First-principles data

Mg3Ta2Al18 intermetallic in Fd-3m by r²SCAN → bulk modulus 94 GPa
NaGe3SbTe5 in R3m, (10-14) surface by r²SCAN+rVV10 (remark: may be polar) → E_surf 0.43 J/m^2
Cu5Zn8 intermetallic in I-43m by r²SCAN+rVV10 → bulk modulus 132 GPa [observed: bulk modulus = 121 GPa (synchrotron powder XRD in a diamond anvil cell to 50 GPa)]
Cu2ScO4 in C2/c by r²SCAN → maximum local magnetic moment 0.57 Bohr magnetons, saturation magnetisation μ_0M_s 0.00 T, energy gain of the FM state over the most stable alternative spin configuration -8 meV per magnetic atom
Ag2GeTe2Se in Imm2 by r²SCAN+rVV10 → average volume per atom 28.8 Å3/atom
GdNi2Ge2 in I4/mmm by r²SCAN → G 52 GPa, elastic modulus 138 GPa
La4Sb2Te in I-42d, (001) surface by r²SCAN → molecular H2 adsorption energy (DFT, r2SCAN) -0.19 eV
LaGeS3 in P2_1/c by r²SCAN+rVV10 → magnetic moment 0.00 μB/atom
lithium boride (Li2B) in P-3m1 by r²SCAN → magnetic moment 0.00 μB/atom
Zn2Sn2Sb3As in C2 by r²SCAN+rVV10 → average volume per atom 29.4 Å3/atom
CaAl2O4-II by HSEsol → computed Eg^dir 6.30 eV, calculated density 3.06 g/cc, E_compound − E_competing phases 40 meV atom⁻¹ [observed: density = 2.981 g/cm³ (298 K)]
gallium phosphide (GaP) by r²SCAN → average volume per atom 20.3 Å3/atom [observed: volume = 20.24 Å³/atom (diffraction)]
TiTa2AlC2 in P63/mmc, (0001) surface by r²SCAN → E_surf 2.62 J/m^2
magnesium aluminum tin nitride (MgAl2SnN4) in I-42m by r²SCAN → formation energy -1.01 eV/atom
cerium manganese germanide (CeMnGe) in P4/nmm by r²SCAN → calculated density 6.77 g/cc, E_compound − E_competing phases -33 meV atom⁻¹, cohesive energy per atom 4.34 eV/atom, DOS at the Fermi level 0.32 per eV per atom
ordered ZnTe0.25Se0.75 in Pmm2 by r²SCAN+rVV10 → average volume per atom 23.8 Å3/atom
Al3O3N in R-3m, (10-10) surface by r²SCAN+rVV10 → IP 6.31 eV
lanthanum rhenium oxide (La3Re2O10) in C2/m by r²SCAN → calculated density 7.87 g/cc, E_compound − E_competing phases -24 meV atom⁻¹, cohesive energy per atom 6.54 eV/atom
MgAg6Zn6 intermetallic in Immm, (001) surface by RPBE → non-dissociative O2 adsorption energy with the RPBE functional -1.12 eV
scandium oxide (Sc2O3) in R-3c, substitutional Ca impurity at the Sc site (Ca_{Sc}) by the study of a defect (r²SCAN, against HSE06's band edges, with one trapped carrier's self-interaction removed) → defect formation energy at mid-gap under the most favorable growth conditions 0.28 eV
barium tungsten nitride (BaWN3) in P2_1/c by DD-r²SCANH with spin-orbit coupling → Eg^dir − Eg (DD-r2SCANH) 0.07 eV
PrNi2 in Fd-3m by r²SCAN → average volume per atom 16.2 Å3/atom [observed: volume = 16.10 Å³/atom (diffraction)]
K2MgMoO2(AsO4)2 in P1 by r²SCAN → formation energy -2.01 eV/atom
lanthanum mercury oxide (La2Hg3O6) in R-3c by HSE → computed Eg^dir 3.97 eV
strontium lanthanum oxide (SrLa2O4) in Fd-3m by r²SCAN+rVV10 → electron effective mass for density of states calculations 0.51 m_0, DOS effective mass md* for holes 8.70 m_0, closest approach in energy of the next band to the lowest conduction band in the vicinity of the CBM 0.12 eV, electron effective mass in the lightest direction 0.52 m_0, largest principal value of the conduction-band effective mass tensor 0.52 m_0, magnitude of the exchange splitting of the conduction band edge 0.00 eV
K6CdTe4 in P63mc, (0001) surface by r²SCAN+rVV10 → E_surf 0.32 J/m^2
Rh2TaGa intermetallic in Fm-3m by r²SCAN → formation energy -0.59 eV/atom
iron niobium selenide (FeNbSe3) in P2_1/m by r²SCAN+rVV10 → bulk modulus 33 GPa
In6TeO12 in R-3 by HSE → HSE06 Fermi surface complexity factor for electrons 1, HSE06 electron effective mass along the lightest direction 0.22 m_0, maximum eigenvalue of the electron effective mass tensor at the HSE06 level 0.24 m_0, assured n-type complexity factor calculated with the HSE06 hybrid functional 1, assured conduction-band density of states effective mass at the HSE06 level 0.23 m_0, minimum vertical separation between the two lowest conduction bands near the CBM (HSE06, up to 5 eV) 3.86 eV
strontium thorium phosphide (SrThP2) in P6_3/mmc by a fit to the RPA's screening (on r²SCAN's bands) → range-separation parameter μ 1.24 Å⁻¹
calcite-type SrCO3 by r²SCAN+U ΔSCF, scaled to measurement (remark: in a strongly distorted host) → estimated E_abs (Ce³⁺, lowest 4f→5d) 4.10 eV
sodium rhodium silicide (Na2Rh12Si7) in P-6 by r²SCAN → G 68 GPa, elastic modulus 182 GPa